How well do first-principles methods describe Al4SiC4 (P63mc)?

Volume
- calculated, PET-OMat-S (machine-learned potential): 11.4 Å³/atom
- calculated, MS2: 11.23 Å³/atom
- calculated, r²SCAN: 11.2 Å³/atom
- calculated, GGA-PBE: 11.4 Å³/atom
- calculated, AM05: 11.2 Å³/atom
- calculated, DFT-LDA: 10.82 Å³/atom
- calculated, GGA-PBEsol: 11.22 Å³/atom
- calculated, HSE: 11.15 Å³/atom
- calculated, PET-OMAD-S (machine-learned potential): 11.22 Å³/atom
- calculated, PBE0: 11.14 Å³/atom
- calculated, r²SCAN+rVV10: 11.16 Å³/atom
- calculated, PET-OMAD-S+D3(BJ) (machine-learned potential): 10.99 Å³/atom
- calculated, PET-OMat-S+D3(BJ) (machine-learned potential): 11.11 Å³/atom
- calculated, vdW-DF-cx: 11.3 Å³/atom
- lab: 11.20 Å³/atom (298 K, diffraction)

Thermal expansion at 300 K
- calculated, r²SCAN, quasi-harmonic to first order: 4.7 10⁻⁶/K
- calculated, r²SCAN: 4.7 10⁻⁶/K
- lab: 7.16 10⁻⁶/K (polycrystal, 295 to 1473 K)
- lab: 6.2 10⁻⁶/K

Density
- calculated, HSE: 3.047 g/cm³
- calculated, vdW-DF-cx: 3 g/cm³
- calculated, r²SCAN: 3.03 g/cm³
- calculated, r²SCAN+rVV10: 3.04 g/cm³
- calculated, GGA-PBE: 2.98 g/cm³
- calculated, r²SCANh: 3.05 g/cm³
- lab: 3.03 g/cm³ (hexagonal)

Lattice constant a
- calculated, r²SCAN: 3.274 Å
- calculated, HSE: 3.269 Å
- lab: 3.275 Å (hexagonal, Al/Si disordered on 2a sites, 300 K, neutron powder diffraction)
- lab: 3.281 Å (hexagonal wurtzite-type Al4SiC4, single crystal, XRD and TEM)

Band gap
- calculated, GGA-PBE: 1.10 eV
- calculated, GLLB-SC: 2.37 eV
- calculated, DFT-LDA: 1.12 eV
- calculated, MS2: 1.31 eV
- calculated, r²SCAN+rVV10: 1.45 eV
- calculated, LAK: 1.71 eV
- calculated, QSGW: 2.71 eV
- calculated, B1WC: 2.05 eV
- calculated, PBE0: 2.66 eV
- calculated, mBJ: 1.81 eV
- calculated, HSE: 1.93 eV
- calculated, GGA-PBEsol: 1.02 eV
- calculated, r²SCAN: 1.46 eV
- calculated, GW (G₀W₀@r²SCAN): 2.21 eV
- lab: 2.4 eV (hexagonal, single crystal, UV-Vis-NIR transmittance)
- lab: 2.5 eV (hexagonal wurtzite-type Al4SiC4, phase modulated spectroscopic ellipsometry)